revTPSS run on CsCl-type SiRu in Pm-3m finished: atomic volume = 12.4 Å^3/atom
PBE+D3(BJ) run on SnReS3Se in P3m1, trigonal, -1.5% (0001) biaxial strain finished: atomic volume = 19.8 Å^3/atom
GFN1-xTB (tight binding) run on BN in P-6m2, hexagonal finished: polycrystalline shear modulus in the Voigt-Reuss-Hill approximation = 78.63 GPa, Hill Young's modulus EH = 195.1 GPa, elastic modulus C11 = 837.4 GPa, elastic modulus C12 = 238.8 GPa, elastic modulus C13 = 0.90 GPa, elastic modulus C33 = 9.90 GPa; vs lab value: BN (cubic, F-43m): shear modulus = 409 GPa (isotropic average); BN (hexagonal, P63/mmc): Young's modulus = 84 GPa (ceramic, hot-pressed, parallel direction)
PET-OMat-S (machine-learned potential) run on FeCo2NiB4 in Amm2, orthorhombic, uniaxial strain ε = -1.2% along [001] finished: E_strain = 1.293 meV/atom, axial stress under uniaxial loading (tensile positive) = -4.544 GPa
r2SCAN meta-GGA run on AuFeOS in R3m, +2.4% biaxial strain in the (0001) plane finished: net magnetic moment μ = 0.55 μB/atom
PBEsol0 run on diamond cubic Si in Fd-3m, cubic finished: calculated energy gap = 1.86 eV; vs lab value: band gap = 1.12 eV (cubic, 298 K)
PET-OMAD-S (machine-learned potential) run on ordered Si0.5Sn0.5 in P-6m2, hexagonal finished: formation energy = 0.13 eV atom⁻¹
GW (G₀W₀@PBE) run on tetragonal PbTiO3 finished: calculated energy gap = 3.48 eV
PBEsol+D3(BJ) run on ordered In0.5Al0.5N in P-6m2, hexagonal, P = 16 GPa finished: calculated minimum direct band gap = 2.086 eV; vs lab value: In0.5Al0.5N (alloy, wurtzite, P63mc): optical gap = 2.56 eV (film, sputtered on sapphire, degenerate n-type 10^20-10^21 cm-3, Burstein-Moss shifted)
GGA-PBE run on Pt2Al3 in P-3m1, trigonal, -2.4% (0001) biaxial strain (remark: without LO-TO splitting) finished: highest phonon wavenumber at q = 0 (without LO–TO splitting) = 355 cm-1
r2SCAN meta-GGA run on AlB2N3 in P63mc, -0.5% biaxial strain in the (0001) plane finished: calculated energy gap = 4.27 eV
PBEsol0 run on TiSiC2 in P3m1, trigonal finished: calculated minimum direct band gap = 2.145 eV
GGA-PBE run on ordered W0.5Mo0.5Se2, two-dimensional structure finished: electron affinity = 3.75 eV
PET-OMat-S (machine-learned potential) run on Cd2BiCl in P-6m2, hexagonal finished: softest optical mode frequency at q = 0 (negative if unstable) = -34.40 cm-1
PET-OMat-S (machine-learned potential) run on Ti3Ta3C4Si2 in P3m1, trigonal, +0.8% (0001) biaxial strain finished: atomic volume = 12.7 Å^3/atom
GGA-PBE run on LaPt2B in P6222, hexagonal, +4.5% (0001) biaxial strain finished: a-axis length = 5.814 Å, cell parameter along the c axis = 7.514 Å, D_calc = 12.23 g/cm^3, mean NN distance = 2.387 Å, shortest La–neighbor distance in the first coordination shell = 3.063 Å, longest La–X distance (X = first-shell neighbor) = 3.514 Å; vs lab value: unstrained LaPt2B (P6222): a = 5.522, c = 7.898 Å (diffraction)
GGA-PBE run on Fe3Co3S8 in R-3m, rhombohedral, -1.5% (0001) biaxial strain finished: atomic volume = 14.3 Å^3/atom
GGA-PBE run on AgNaHI in P4mm, tetragonal (remark: doubtful) finished: cell parameter along the c axis = 5.845 Å
GGA-PBE run on Sc4AlN5 in C2/m finished: formation energy = -1.69 eV atom⁻¹
GGA-PBEsol run on Na4SrCS in P-6m2, hexagonal finished: formation energy = 0.11 eV atom⁻¹
GGA-PBEsol run on LiAg2Al in Fm-3m, cubic finished: B0 = 87 GPa
GGA-PBEsol run on MgO in Fm-3m, +3% biaxial strain in the (111) plane (remark: without LO-TO splitting) finished: highest phonon wavenumber at q = 0 (without LO–TO splitting) = 347 cm-1; vs lab value: unstrained MgO (rocksalt, Fm-3m): highest zone-centre phonon = 396 cm⁻¹ (single crystal, 300 K, infrared spectroscopic ellipsometry)
GGA-PBEsol run on ordered Mg0.5Zn0.5HfO3 in R3, rhombohedral, -0.8% (0001) biaxial strain finished: calculated energy gap = 4.54 eV
GGA-PBE run on ordered In0.5GaAl0.5O3 in R3, rhombohedral, +0.5% (0001) biaxial strain finished: a-axis length = 5.169 Å, cell parameter along the c axis = 13.60 Å, D_calc = 5.970 g/cm^3, mean NN distance = 1.958 Å, shortest O–neighbor distance in the first coordination shell = 1.917 Å, longest O–X distance (X = first-shell neighbor) = 2.297 Å
GGA-PBE run on Nd2CuO4 in I4/mmm finished: net magnetic moment μ = 0.81 μB/atom
MACE-MPA-0 (machine-learned potential) run on TiYTa2O8 in C2, monoclinic finished: softest optical mode frequency at q = 0 (negative if unstable) = 94.84 cm-1
PET-MAD-S 1.6 (machine-learned potential) run on AlGa3N4 in Cm, +4.5% shear strain between [001] and [010] finished: E_strain = 8.213 meV/atom, shear stress τ = 5.267 GPa
GGA-PBE run on InAlO3 in Pm-3m, cubic, same cell size and shape as LaAlO3 finished: density of states N(E) averaged over approximately EF ± 0.2 eV = 0.301 states/eV per atom
PET-OMAD-S+D3(BJ) (machine-learned potential) run on RbZn2AsSe in I-4m2, tetragonal finished: softest optical mode frequency at q = 0 (negative if unstable) = -32.17 cm-1
DFT-LDA run on geikielite (MgTiO3) (remark: doubtful: it includes the strain energy of another functional's geometry) finished: relative total energy (I4/mcm phase taken as zero) = -218.2 meV/atom
GGA-PBEsol run on Cs2CuAsBr6 in Fm-3m, cubic finished: atomic volume = 30.0 Å^3/atom
HSE06@PBE run on ordered Mg0.5Zn0.5O in P-4m2, tetragonal finished: calculated energy gap = 3.60 eV; vs lab value: Mg0.5Zn0.5O (alloy, P63mc): band gap = 4.5 eV (film)